Computed values

[PET-OMat-S (machine-learned potential)] Ni6CoMn (P4/mmm), -1.5% [001] uniaxial strain: volume = 11.0 Å3/atom
[DFT (PBEsol)] AuAgK4P2 (C2/m), C2/m-type order, 100% pairs of dissimilar atoms: volume = 27.2 Å3/atom
[PET-OMat-S (machine-learned potential)] TaRuO4 (Cmmm), pressurized to 5 GPa: volume = 11.2 Å3/atom
[WC] Ni2Co2GeSi3 (Pm): volume = 12.1 Å3/atom
[PBE+D3] Sn2ZnMgO6 (R3), ε_biax = +2% in the (0001) plane: volume = 12.1 Å3/atom
[r2SCAN meta-GGA] cubic PdSe2, ε_biax = +0.75% in the (110) plane: volume = 20.3 Å3/atom [measured: unstrained PdSe2 (Pbca): volume 21.20 Å³/atom (diffraction)]
[DFT (PBEsol)] InScY2N4 (P2/m), ε_biax = -0.8% in the (001) plane: volume = 12.9 Å3/atom
[DFT (PBEsol)] zinc-blende HfC (F-43m): volume = 15.6 Å3/atom
[BKS (force field)] SiO2 (C2), +0.75% biaxial strain in the (001) plane: volume = 17.8 Å3/atom [measured: unstrained SiO2 (P3121): volume 12.58 Å³/atom (diffraction)]
[DFT (PBEsol)] Ti6TaNbSi8 (Pmm2): volume = 14.5 Å3/atom
[DFT (PBEsol)] Pt3NiAl4 (R3), -1% uniaxial strain along [1-100]: volume = 13.8 Å3/atom
[DFT (PBEsol)] ordered Ga0.5Al0.5Sb (P-4m2): volume = 29.7 Å3/atom